SrBaF2Cl2 (Imma), (110) surface plane, 4.3 Å film by DFT (PBE) → E_vac − E_CBM 1.96 eV
AlGa4As4Sb (Cm) by PET-OMAD-S (machine-learned potential) → volume 23.8 Å³ per atom
dhcp Co (P63/mmc), (0001) surface, 13.9 Å film by DFT (PBEsol) → work function φ 5.20 eV [measured: Co (hcp, P63/mmc): work function 5.1 eV ((0001) face, 300 K, photoemission)]
TaSSe (P6_3mc), sheet, 4 layers by PBE+D3(BJ) (remark: doubtful) → work function φ 5.49 eV
Mn3Cd2Te5 (Cm), Cr replacing Mn (CrMn) (site 3 of 3), 1 in 9 by DFT (PBEsol) (remark: not the ground state) → total spin magnetic moment of the cell 43.99 Bohr magnetons, largest single-site spin moment (m_max) 4.295 Bohr magnetons
Sn2Ni3Au2 (C2/m), (001) surface plane, 5.0 Å film by DFT (PBE) → work function φ 4.34 eV
LiF2H (R-3m), S replacing F (SF), 1 in 16 by HSE06 hybrid DFT → total spin magnetic moment of the cell 1 Bohr magnetons
SnSrP (P4/nmm), (100) surface plane, 8.6 Å film by r2SCAN meta-GGA → average nearest-neighbor distance 2.631 Å, film thickness t from the outermost nuclear positions 6.468 Å, minimum nearest-neighbour distance 2.387 Å
galena (lead sulfide), (110) surface plane, 16.7 Å film by DFT (PBEsol) → valence band maximum below the vacuum level 4.55 eV [measured: PbS (Fm-3m): ionisation energy 5 eV (photoemission threshold)]
tetragonal barium peroxide (I4/mmm), (001) surface plane, 3.5 Å film by PW91 → specific surface energy 0.30 J/m²
aluminum nitride, (10-10) surface plane, 13.5 Å film by DFT (PBEsol) → E_vac − E_CBM 2.98 eV [measured: AlN (wurtzite, P63mc): electron affinity 1.9 eV (298 K)]
NiCoO3 (R-3), neutral Ni-on-Co antisite defect (NiCo), 40-atom cell by DFT-LDA → N(E) within ~0.4 eV of E_F 0.639 states/eV per atom, electron spin polarization in an energy window around E_F 18.96 %, total spin magnetic moment of the cell 6.466 Bohr magnetons, largest single-site spin moment (m_max) 0.692 Bohr magnetons
ordered Ga0.25Al0.75 (Cmmm), Si replacing Al (SiAl) (next to 8 Al and 4 Ga), 1 in 24 by optB88-vdW → N(E) within ~0.4 eV of E_F 0.390 states/eV per atom
ordered In0.5Ga0.5Sb (P3m1), (11-20) surface plane, 4.4 Å film by PBE+D3(BJ) (remark: doubtful: it includes the strain energy of another functional's geometry) → specific surface energy 0.50 J/m²
Pb2TeSe (P4/mmm) by DFT (PBE) → mass density 7.845 g/cc, average nearest-neighbor distance 3.202 Å, avg. distance from Te to its 6 NNs 3.203 Å, avg. distance from Se to its 6 NNs 3.203 Å
CuAu (C2/m), (010) surface, 9.6 Å film by PET-MAD-S 1.6 (machine-learned potential) → specific surface energy 1.32 J/m²
Si2CGe (Pmn2_1), (100) surface plane, 5.0 Å film by SevenNet-0 (machine-learned potential) → specific surface energy 0.86 J/m²
ordered W0.5Mo0.5Al5 (P312), Zn replacing Al (ZnAl) (site 4 of 5), 1 in 30 by DFT (PBE) → unit-cell parameter a 4.914 Å, lattice parameter c 8.874 Å, average distance from the impurity site to the 12 nearest atoms 2.796 Å, relative change in volume per atom -0.029 %
Pb2SnLa (P4/mmm) by r2SCAN meta-GGA → volume 29.4 Å³ per atom
Sn2Ge3Si7 (Cm) by GFN1-xTB (tight binding) → volume 24.0 Å³ per atom
delafossite CuInO2 (R-3m), (11-20) surface, 10.1 Å film by HSE06 hybrid DFT → calculated band gap 1.38 eV
AlAuS3 (Cc), (010) surface plane, 11.3 Å film by PET-OMat-S (machine-learned potential) → specific surface energy 0.27 J/m²
In4TeSe2S (P3m1), Sb replacing Se (SbSe) (site 2 of 2), 1 in 8 by r2SCAN+D3(BJ) (remark: doubtful: the moment doesn't fit the electron count, so bands are partly filled on this k-mesh) → total spin magnetic moment of the cell 0.778 Bohr magnetons, largest single-site spin moment (m_max) 0.116 Bohr magnetons
In6PSb5 (P-3m1), (10-10) surface plane, 7.3 Å film by DFT (PBEsol) → N(E) within ~0.2 eV of E_F 0.356 states/eV per atom